{"compound": "27R-CSi", "system": "uniaxial [0001] strain of +1%", "method": "PET-OMat-S (machine-learned potential)", "volume [A^3/atom]": 10.6, "expt.": "unstrained CSi (27-layer polytype, R3m): volume 10.34 Å³/atom (diffraction)"}
{"compound": "tetragonal C2SiTi", "space_group": "#115", "system": "uniaxial [100] strain of +1.6%", "method": "SCAN+rVV10", "volume [A^3/atom]": 11.8}
{"compound": "Ru2CuZn", "space_group": "P4mm", "method": "DFT-HSE06", "elastic stiffness constant C13 [GPa]": 150.1, "elastic stiffness constant C33 [GPa]": 225.1, "elastic stiffness constant C44 [GPa]": 132.5, "Poisson's ratio (Voigt–Reuss–Hill average)": 0.265, "isotropic aggregate V_P [km/s]": 5.665, "polycrystalline shear wave velocity [km/s]": 3.206}
{"compound": "cubic AlFe2Si", "space_group": "#225", "method": "DFT-r2SCAN", "volume [A^3/atom]": 10.7}
{"compound": "cubic Hf3Sb", "space_group": "#223", "method": "DFT-PBEsol", "formation energy [eV per atom]": -0.30}
{"compound": "cubic MnO6Sr2Zr", "space_group": "#225", "method": "DFT-HSE06", "remark": "not the ground state", "wavenumber of the lowest-lying optical phonon at the Brillouin zone centre (negative if imaginary) [cm-1]": -83.74}
{"compound": "hexagonal CaCuNiSi", "space_group": "#187", "method": "PET-OMat-S (machine-learned potential)", "remark": "without LO-TO splitting", "highest-frequency Γ mode without LO–TO splitting [cm-1]": 358}
{"compound": "tetragonal AlBP2", "space_group": "#115", "method": "r2SCAN0", "calculated band-gap energy [eV]": 2.15}